Simulation summary

| formula | symmetry | case | measured | theory | remark | result |
|---|---|---|---|---|---|---|
| Ba2ZrNbO6 | Fm-3m | - | - | GGA-PBE | - | formation energy -3.05 eV/atom |
| ordered Ga0.8Al0.2P | Imm2 | -3.6% biaxial strain in the (001) plane | - | GGA-PBE | - | hole mass (harmonic mean over directions) 0.237 m_e; energy relative to the unstrained cell 24.55 meV/atom; mean in-plane stress, positive in tension -5.377 GPa |
| K3TaNb2O9 | Amm2 | +4.5% biaxial strain in the (100) plane, other dimensions held | - | GGA-PBEsol | - | mean electron effective mass 0.64 m_e |
| ordered Sn0.5Ge0.5 | P63mc | - | - | PET-OMat-S (machine-learned potential) | - | volume 30.1 Å³/atom |
| ordered In0.5Ga0.5Sb | P3m1 | - | - | GGA-PBEsol | - | lowest optical phonon at the zone centre (negative if imaginary) 30.56 cm⁻¹ |
| AuNi2 | I4/mmm | - | - | GGA-PBE | - | theoretical band gap 0.00 eV |
| WVSe4 | P21/c | spins alternating (001) planes | - | GGA-PBEsol | - | density of states within about 0.4 eV of the Fermi level 0.687 states/eV per atom; largest spin moment on one atom 0.710 μB; energy relative to the ferromagnetic start 38.06 meV per V atom |
| InBNP | P3m1 | - | - | r2SCAN+rVV10 | - | density 4.790 g/cm³; mean distance to the nearest neighbour 2.116 Å; lattice constant a 2.683 Å; lattice constant c 9.486 Å; mean distance from the In site to its 9 nearest neighbours 2.778 Å |
| P (phosphorus) | Cmce | +1% biaxial strain in the (010) plane | - | PBE+D3(BJ) | - | longest distance from P to its first shell of neighbours 2.251 Å; strain normal to the (010) plane -0.102 % |
| Ti2NbMoS8 | C2/m | - | - | GFN1-xTB (tight binding) | - | density of states within about 0.4 eV of the Fermi level 0.929 states/eV per atom |
| TaWTe4 | - | freestanding sheet, -2% biaxial strain in its plane | - | revPBE | - | work function 4.54 eV |
| InBSbAs | R3m | - | - | PET-MAD-S 1.6 (machine-learned potential) | - | formation energy 0.10 eV/atom |
| CoZnTe2 | R3m | - | - | DFT-LDA | - | density of states within about 0.2 eV of the Fermi level 0.789 states/eV per atom; mean Fermi velocity 3.688 10⁵ m/s; spin polarisation near the Fermi level -4.80 %; largest spin moment on one atom 0.872 μB |
| rutile HfO2 | P42/mnm | +2.4% uniaxial strain along [100] | unstrained HfO2 (monoclinic, P21/c): smallest direct gap 5.61 eV (powder, 300 K, diffuse reflectance) | HSEsol | - | theoretical smallest direct gap 5.486 eV |
| MgSiPAs | R3m | -1.5% biaxial strain in the (0001) plane | - | AM05 | - | density of states within about 0.2 eV of the Fermi level 0.384 states/eV per atom; mean Fermi velocity 3.732 10⁵ m/s |
| ordered WS0.5Se1.5 | P3m1 | -2.4% biaxial strain in the (0001) plane | - | GFN1-xTB (tight binding) | doubtful: it relaxed to a cell whose proportions differ from the given one's by over 8% | volume 17.6 Å³/atom |
| ordered Mg0.5Zn0.5Si2O5 | Amm2 | - | - | r²SCAN | - | volume 9.5 Å³/atom |
| Co2PtNiSi4 | Pm | +2% biaxial strain in the (010) plane, other dimensions held | - | GGA-PBEsol | - | theoretical band gap 0.00 eV |
| Cu3Au-type Au3Li | - | - | - | optB88-vdW | without LO-TO splitting | highest zone-center phonon frequency 250 cm-1 |
| TaWMo2P4 | Amm2 | +2% biaxial strain in the (001) plane | - | r²SCAN | - | density of states within about 0.2 eV of the Fermi level 0.445 states/eV per atom; energy relative to the unstrained cell 16.59 meV/atom; mean in-plane stress, positive in tension 8.852 GPa |
| hcp Sc | P63/mmc | - | - | r²SCAN | - | density of states within about 0.2 eV of the Fermi level 1.927 states/eV per atom; mean Fermi velocity 2.372 10⁵ m/s |
| Zr2WVO8 | Cmmm | - | - | SevenNet-l3i5 (machine-learned potential) | - | volume 12.4 Å³/atom |
| Pb2TiNbO6 | P4/mmm | at 20 GPa | - | GGA-PBE | - | change in volume -8.987 % |
| HfTa2 | Fd-3m | on the lattice of HfV2 | - | WC | - | density of states within about 0.2 eV of the Fermi level 1.328 states/eV per atom |
| CoNiGeSi | Pmmm | at 9 GPa | - | GGA-PBEsol | - | density of states within about 0.2 eV of the Fermi level 0.549 states/eV per atom; mean Fermi velocity 4.726 10⁵ m/s |
| In5AlN6 | Cm | - | - | GGA-PBEsol | - | volume 14.6 Å³/atom |
| cubic antiperovskite Ca3GeO | Pm-3m | - | - | revPBE+D3(BJ) | - | lowest optical phonon at the zone centre (negative if imaginary) 102.7 cm⁻¹ |
| La4AgFeO8 | Cmmm | - | - | PBE+U | - | volume 15.2 Å³/atom |
| AlBAs2 | R3m | - | - | SevenNet-l3i5 (machine-learned potential) | - | volume 18.9 Å³/atom |
| CoPtNi2Si4 | Pm | +2% uniaxial strain along [001] | - | MS2 | - | density of states within about 0.2 eV of the Fermi level 0.272 states/eV per atom |
| ordered W0.5Mo0.5S0.25Se1.75 | P3m1 | - | - | optB88-vdW | - | hole mass (harmonic mean over directions) 1.043 m_e |
| LuScAl4O8 | C2/m | - | - | HSEsol | - | theoretical band gap 0.00 eV |